DFT results

| Compound | Space group | System | observed | Theory | Remark | Result |
|---|---|---|---|---|---|---|
| Ni4Cu20Be22PbSn | P4mm | - | - | r2SCAN | the magnetic order is undecided | maximum local moment m_max 0.09 μB; magnetization 0.00 T; magnitude of the spin polarization at the Fermi level 0.00 %; energy by which FM order is favored over the best competing order 0.0 meV per magnetic atom |
| Ni3GeSb | Pnma | - | - | r2SCAN | - | volumetric mass density 8.90 g/cc; formation energy ΔE_cp relative to the most competing phases 34 meV per atom; cohesive energy 4.30 eV atom⁻¹; total density of states (TDOS) at E_F 0.52 per eV per atom |
| Pb2BiIr3O11 | Pn-3 | - | - | r2SCAN | - | net spin moment 0.00 μ_B/atom |
| Y7GeSi8O27N | P1 | - | - | PBE0 | - | volumetric mass density 4.11 g/cc; formation energy ΔE_cp relative to the most competing phases 68 meV per atom |
| Ba3(O2)7 | Amm2 | - | - | r2SCAN+rVV10 | - | weighted surface energy of the Wulff shape 0.32 J m-2; relative area of the most exposed facet family in the Wulff construction 36 %; flatness of the minimum-surface-energy crystal shape 1.6; degree of elongation of the equilibrium particle shape 1.05; sphericity Ψ of the equilibrium particle shape 0.88; 5 nm particle formation energy -1.098 eV atom⁻¹ |
| KTi4O4N2 | P2_1/m | - | - | r2SCAN | - | net spin moment 0.00 μ_B/atom |
| Ti2Ta3W2N8 | P-6m2 | - | - | r2SCAN | - | net spin moment 0.00 μ_B/atom |
| Cu2CdO4 | I4_1/amd | - | - | the study of doping limits (r2SCAN, against HSE06's band edges) | - | E_C − E_F at the n-type doping limit -0.21 eV; Fermi-level limit for hole doping, measured upward from the top of the valence band 0.55 eV |
| Ba16Sr16Mg15SiP32 | Cm | - | - | LAK | - | net spin moment 0.00 μ_B/atom |
| ZnPtV2O8 | C2/m | - | - | r2SCAN+U | - | bulk modulus B_0 89 GPa |
| AgBe2AlO4(10-11) | P-3m1 | - | - | r2SCAN+rVV10 | may be polar | surface formation energy 1.78 J m-2 |
| (N2Se2S)(CF3SO3) | P2_1/c | - | - | r2SCAN+rVV10 | - | E_form -0.76 eV atom⁻¹ |
| PdBi3 | P-1 | non-spin-polarized | - | r2SCAN | - | volumetric mass density 10.73 g/cc; cohesive energy 2.84 eV atom⁻¹; total density of states (TDOS) at E_F 0.435 per eV per atom |
| CuAsTe | Pnma | (100) surface | - | RPBE | - | E_ad of O using RPBE 1.48 eV; RPBE adsorption energy of OOH 4.29 eV; RPBE adsorption energy difference ΔE_O − ΔE_OOH -2.81 eV |
| CoAsO4(110) | I4_1md | on: anion | - | r2SCAN+U | - | adsorption energy of atomic hydrogen on a surface anion -1.60 eV |
| LiBiTiO4 | P2/c | - | - | r2SCAN+rVV10 | - | cell volume per atom 12.3 Å^3/atom |
| Fe3Co4Ga | Im-3m | - | - | r2SCAN | - | volumetric mass density 8.56 g/cc; formation energy ΔE_cp relative to the most competing phases 20 meV per atom; cohesive energy 4.69 eV atom⁻¹; total density of states (TDOS) at E_F 0.18 per eV per atom |
| NiCu4Ge(100) | P4/nmm | - | - | r2SCAN | - | surface formation energy 1.58 J m-2 |
| BaZn2As2 | P-3m1 | - | BaZn2As2 (tetragonal ThCr2Si2-type (beta), I4/mmm): band gap = 0.23 eV (ceramic, four-probe dc conductivity) | HSE06 | - | computed E_g^dir 1.09 eV; computed energy gap including spin-orbit interaction 0.89 eV |
| Fe2GaV3O12 | P-1 | - | - | r2SCAN+U | - | volumetric mass density 3.77 g/cc; formation energy ΔE_cp relative to the most competing phases -1 meV per atom |
| Ti3Ag2N2 | R-3m | - | - | r2SCAN | - | shear modulus G 64 GPa; E-modulus 169 GPa |
| V3Ga2N(211) | P4_132 | - | - | r2SCAN | - | surface formation energy 1.99 J m-2 |
| Li3Cd2Zn2NbS8 | P-4 | - | - | r2SCAN | - | E_form -1.07 eV atom⁻¹ |
| LiV3O4 | Pm-3m | face: (3 1 0) | - | r2SCAN | - | weighted surface energy of the Wulff shape 1.26 J m-2; flatness of the minimum-surface-energy crystal shape 1; degree of elongation of the equilibrium particle shape 1; 5 nm particle formation energy -2.284 eV atom⁻¹ |
| Zr2N2S | P6_3/mmc | - | volume = 14.47 Å³/atom (diffraction) | HSE06 | - | cell volume per atom 14.4 Å^3/atom |
| Cu11O12 | C2/m | - | - | r2SCAN+U+rVV10 | - | E_form -0.73 eV atom⁻¹ |
| Pd6Au3In(0001) | R-3m | - | - | RPBE | - | E_ad of O using RPBE 1.54 eV; RPBE adsorption energy of OH 0.97 eV; RPBE adsorption energy difference ΔE_O − ΔE_OH 0.57 eV |
| TlSe2 | I4/mcm | - | - | r2SCAN+rVV10 | with spin-orbit coupling | formation energy ΔE_cp relative to the most competing phases 45 meV per atom |
| BaLu2S4 | Pnma | - | - | HSE06 | - | computed E_gap 2.60 eV |
| Pd6Ge2Te(10-11) | P-62m | - | - | RPBE | - | E_ad of H using RPBE -0.07 eV |
| Mg10Sb2Te7 | Imm2 | - | - | r2SCAN+rVV10 | - | bulk modulus B_0 38 GPa |
| VBO4(10-12) | P3_121 | on: cation | - | r2SCAN+U | - | adsorption energy of H2O at a cation site -0.74 eV; adsorption energy of NH3 at a cation site -1.03 eV; ΔΔE_ads(H2O − NH3) at a metal/metalloid ion site 0.29 eV |